Simulation summary

Task: estimate the HSE06 result for Ba3(UO2)2(As2O7)(AsO4)2 (space group C2/c).
Answer: calculated least direct gap 4.54 eV and calculated band gap with spin-orbit coupling 4.31 eV

When CdGa2Se4 (I-4) is measured, the smallest direct gap is 2.32 eV (thiogallate, 300 K, allowed transition, optical).
Task: estimate the HSE06 result for defect chalcopyrite cadmium gallium selenide.
Answer: calculated least direct gap 2.44 eV

Experimentally, BiNbO4 (P-1) has an optical gap of 3.36 eV (at an unstated temperature, by diffuse reflectance, on a polycrystal).
Task: estimate the HSE06 result for orthorhombic bismuth niobate.
Answer: calculated least direct gap 4.42 eV

Experiment gives BaGe4O9 (hexagonal) a density of 5.09 g/cm³.
Q: What does HSE06 give for BaGe4O9 (space group C2)?
A: The calculated least direct gap is 4.89 eV, the calculated band gap with spin-orbit coupling is 4.89 eV, the density is 5.19 g/cm³ and the energy above competing phases is 26 meV/atom.

Experiment gives CsAuI3 (I4/mmm) an optical gap of 1.31 eV (distorted perovskite, optical reflectivity).
Q: What does HSE06 give for tetragonal CsAuI3 perovskite (space group I4/mmm)?
A: The calculated least direct gap is 0.80 eV and the calculated band gap with spin-orbit coupling is 0.73 eV.

Q: What does HSE06 give for Li2ZnGeO4 (lithium zinc germanate) (space group Pc)?
A: The calculated least direct gap is 5.08 eV and the calculated band gap with spin-orbit coupling is 5.08 eV.

Task: estimate the HSE06 result for RbZn4P3 (space group P4/mmm).
Answer: calculated least direct gap 0.98 eV and calculated band gap with spin-orbit coupling 0.96 eV

Task: estimate the HSE06 result for Y4Ga2O9 (space group P21/c).
Answer: calculated least direct gap 5.36 eV, calculated band gap with spin-orbit coupling 5.36 eV, density 5.06 g/cm³ and energy above competing phases 21 meV/atom

Q: What does HSE06 give for K3SiTe3 (space group C2/m)?
A: The calculated least direct gap is 2.88 eV.

Task: estimate the HSE06 result for Rb2MnF8 (space group Pnma).
Answer: calculated least direct gap 2.10 eV and calculated band gap with spin-orbit coupling 2.10 eV

Task: estimate the HSE06 result for Ge5Te6 (space group C2).
Answer: calculated least direct gap 0.68 eV and calculated band gap with spin-orbit coupling 0.34 eV

When PbZrO3 (Pbam) is measured, the density is 8.3 g/cm³.
Task: estimate the HSE06 result for orthorhombic lead zirconate.
Answer: calculated least direct gap 3.93 eV, density 8.03 g/cm³ and energy above competing phases 44 meV/atom